First-principles data

| Formula | Space group | Method | Remark | Result | observed |
|---|---|---|---|---|---|
| AlRuCoSi | P4/nmm, tetragonal | r2SCAN | the magnetic order is undecided | maximum local moment m$_{max}$ 0.70 Bohr magnetons; saturation magnetic polarisation J$_{s}$ 0.12 T; magnitude of the spin polarization at the Fermi level 23 %; E(lowest non-FM order) − E(FM) 2.5 meV per magnetic atom | - |
| inverse spinel Fe$_{2}$MgO$_{4}$ | P4$_{1}$22, tetragonal | r2SCAN | - | maximum local moment m$_{max}$ 3.79 Bohr magnetons; saturation magnetic polarisation J$_{s}$ 0.00 T; E(lowest non-FM order) − E(FM) -327 meV per magnetic atom | Fe2MgO4 (inverse spinel, Fd-3m): saturation magnetisation = 0.139 T; Fe2MgO4 (spinel, Fd-3m): ordered moment = 3.89 μB (for Fe, Fe3+ on tetrahedral A site, 14 mol% Mg on A sites, neutron diffraction) |
| MnFe3N5 | P3m1 | r2SCAN | the magnetic order is undecided | maximum local moment m$_{max}$ 2.58 Bohr magnetons; saturation magnetic polarisation J$_{s}$ 0.38 T; magnitude of the spin polarization at the Fermi level 47 %; E(lowest non-FM order) − E(FM) 0.0 meV per magnetic atom | - |
| MnBeZn14Ge16As24P8 | P1 | r2SCAN | - | maximum local moment m$_{max}$ 4.03 Bohr magnetons; saturation magnetic polarisation J$_{s}$ 0.00 T; E(lowest non-FM order) − E(FM) -3 meV per magnetic atom | - |
| Au$_{2}$Co$_{3}$Ta$_{4}$ | I4/mcm, tetragonal | r2SCAN | the magnetic order is undecided | maximum local moment m$_{max}$ 0.96 Bohr magnetons; saturation magnetic polarisation J$_{s}$ 0.00 T; magnitude of the spin polarization at the Fermi level 0.00 % | - |
| ScFeOs2Al2 | P-3m1 | r2SCAN | - | maximum local moment m$_{max}$ 2.51 Bohr magnetons; saturation magnetic polarisation J$_{s}$ 0.00 T; magnitude of the spin polarization at the Fermi level 0.00 %; E(lowest non-FM order) − E(FM) -30 meV per magnetic atom | - |
| Ta$_{4}$Ni$_{5}$O$_{15}$ | R-3, rhombohedral | r2SCAN | - | maximum local moment m$_{max}$ 1.64 Bohr magnetons; saturation magnetic polarisation J$_{s}$ 0.00 T; E(lowest non-FM order) − E(FM) -11 meV per magnetic atom | - |
| IrMgO$_{4}$ | P2$_{1}$/c, monoclinic | r2SCAN | - | maximum local moment m$_{max}$ 0.76 Bohr magnetons; saturation magnetic polarisation J$_{s}$ 0.00 T; magnitude of the spin polarization at the Fermi level 0.00 %; E(lowest non-FM order) − E(FM) -73 meV per magnetic atom | - |
| RhCoMnSb | P4/nmm, tetragonal | r2SCAN | - | maximum local moment m$_{max}$ 3.84 Bohr magnetons; saturation magnetic polarisation J$_{s}$ 1.20 T; magnitude of the spin polarization at the Fermi level 97 %; E(lowest non-FM order) − E(FM) 87 meV per magnetic atom | RhCoMnSb (alloy, F-43m): saturation moment per atom = 1.375 μB (5 K, SQUID magnetometry) |
| G-phase Ni$_{16}$V$_{6}$Si$_{7}$ | - | r2SCAN | - | maximum local moment m$_{max}$ 1.80 Bohr magnetons; saturation magnetic polarisation J$_{s}$ 0.12 T; magnitude of the spin polarization at the Fermi level 5 %; E(lowest non-FM order) − E(FM) -31 meV per magnetic atom | - |
| Ir$_{5}$Mn | P2/m, monoclinic | r2SCAN | - | maximum local moment m$_{max}$ 3.55 Bohr magnetons; saturation magnetic polarisation J$_{s}$ 0.00 T; magnitude of the spin polarization at the Fermi level 0.00 %; E(lowest non-FM order) − E(FM) -148 meV per magnetic atom | - |
| TcHg$_{10}$PbSe$_{4}$S$_{8}$ | P1, triclinic | r2SCAN+rVV10 | - | maximum local moment m$_{max}$ 2.97 Bohr magnetons; saturation magnetic polarisation J$_{s}$ 0.00 T; E(lowest non-FM order) − E(FM) -21 meV per magnetic atom | - |
| FeBiO$_{4}$ | P2/c, monoclinic | r2SCAN+U | - | maximum local moment m$_{max}$ 3.97 Bohr magnetons; saturation magnetic polarisation J$_{s}$ 0.00 T; E(lowest non-FM order) − E(FM) -63.5 meV per magnetic atom | - |
| GdSnI8O23Cl | P1 | r2SCAN+rVV10 | the magnetic order is undecided | maximum local moment m$_{max}$ 6.86 Bohr magnetons; saturation magnetic polarisation J$_{s}$ 0.15 T; E(lowest non-FM order) − E(FM) 0.0 meV per magnetic atom | - |
| Pd$_{7}$SrBrF$_{15}$ | R3, rhombohedral | r2SCAN0 | the magnetic order is undecided | maximum local moment m$_{max}$ 1.52 Bohr magnetons; saturation magnetic polarisation J$_{s}$ 0.07 T; E(lowest non-FM order) − E(FM) -32 meV per magnetic atom | - |
| SnIr2O6 | Pmma | r2SCAN | the magnetic order is undecided | maximum local moment m$_{max}$ 0.14 Bohr magnetons; saturation magnetic polarisation J$_{s}$ 0.00 T; magnitude of the spin polarization at the Fermi level 0.00 %; E(lowest non-FM order) − E(FM) -2 meV per magnetic atom | - |
| VO$_{2}$(M) | - | r2SCAN+U | the magnetic order is undecided | maximum local moment m$_{max}$ 0.82 Bohr magnetons; saturation magnetic polarisation J$_{s}$ 0.39 T; E(lowest non-FM order) − E(FM) 0.0 meV per magnetic atom | - |
| TiFe3Co8Ge4 | Pm-3m | r2SCAN | - | maximum local moment m$_{max}$ 3.12 Bohr magnetons; saturation magnetic polarisation J$_{s}$ 1.24 T; magnitude of the spin polarization at the Fermi level 100 %; E(lowest non-FM order) − E(FM) 66 meV per magnetic atom | - |
| Na$_{2}$CaMn$_{2}$GeV$_{2}$O$_{12}$ | I4$_{1}$/acd, tetragonal | r2SCAN | - | maximum local moment m$_{max}$ 3.26 Bohr magnetons; saturation magnetic polarisation J$_{s}$ 0.00 T; E(lowest non-FM order) − E(FM) -4 meV per magnetic atom | - |
| LiAc3MnO6 | R-3c | r2SCAN0 | - | maximum local moment m$_{max}$ 4.35 Bohr magnetons; saturation magnetic polarisation J$_{s}$ 0.00 T; E(lowest non-FM order) − E(FM) -1 meV per magnetic atom | - |
| Cr$_{6}$CsTe$_{8}$ | P-3, trigonal | r2SCAN | - | maximum local moment m$_{max}$ 3.55 Bohr magnetons; saturation magnetic polarisation J$_{s}$ 0.60 T; magnitude of the spin polarization at the Fermi level 100 %; E(lowest non-FM order) − E(FM) 72 meV per magnetic atom | - |
| TiNi$_{2}$Si$_{2}$O$_{8}$ | Pc, monoclinic | r2SCAN+U | - | maximum local moment m$_{max}$ 1.71 Bohr magnetons; saturation magnetic polarisation J$_{s}$ 0.00 T; E(lowest non-FM order) − E(FM) -3 meV per magnetic atom | - |
| MoTa$_{3}$S$_{8}$ | Cm, monoclinic | r2SCAN+rVV10 | the magnetic order is undecided | maximum local moment m$_{max}$ 0.22 Bohr magnetons; saturation magnetic polarisation J$_{s}$ 0.05 T; magnitude of the spin polarization at the Fermi level 38 %; E(lowest non-FM order) − E(FM) 1 meV per magnetic atom | - |
| NaAg3Ru2(SO4)6 | P-1 | r2SCAN+U | - | maximum local moment m$_{max}$ 1.14 Bohr magnetons; saturation magnetic polarisation J$_{s}$ 0.00 T; E(lowest non-FM order) − E(FM) -10 meV per magnetic atom | - |